{"compound": "trigonal AlY2InN4", "space_group": "P3m1, #156", "system": "+0.5% biaxial strain in the (0001) plane", "method": "SCAN", "computed minimum direct energy gap [eV]": 1.453}
{"compound": "orthorhombic GaInPAs", "space_group": "Pmm2, #25", "system": "-1.2% uniaxial strain along [010]", "method": "DFT-r2SCAN", "computed minimum direct energy gap [eV]": 0.577}
{"compound": "orthorhombic BiAgO2", "space_group": "Pmc21, #26", "system": "-1% biaxial strain in the (001) plane", "method": "HSE06@PBE", "computed minimum direct energy gap [eV]": 1.631}
{"compound": "trigonal In4Se3S", "space_group": "P3m1, #156", "system": "-0.5% uniaxial strain along [1-100]", "method": "HSE06@PBE", "computed minimum direct energy gap [eV]": 1.059}
{"compound": "10H-zinc(II) sulfide", "space_group": "P63mc, #186", "system": "+1.6% biaxial strain in the (0001) plane, other dimensions held", "measured": "unstrained ZnS (zincblende, F-43m): band gap = 3.66 eV (300 K, direct)", "method": "HSE06@PBE", "computed minimum direct energy gap [eV]": 3.117}
{"compound": "Al2PAs", "space_group": "P3m1", "method": "GW (G₀W₀@PBE)", "computed minimum direct energy gap [eV]": 2.568}
{"compound": "trigonal magnesium germanium nitride", "space_group": "P3m1, #156", "system": "+1% biaxial strain in the (0001) plane, other dimensions held", "measured": "MgGeN2 (Pna21): band gap = 4.28 eV (film, optical transmittance)", "method": "HSE03", "computed minimum direct energy gap [eV]": 0.873}
{"compound": "monoclinic Sn3MgO4", "space_group": "Pm, #6", "system": "at 2 GPa", "method": "HSE06@PBE", "computed minimum direct energy gap [eV]": 1.617}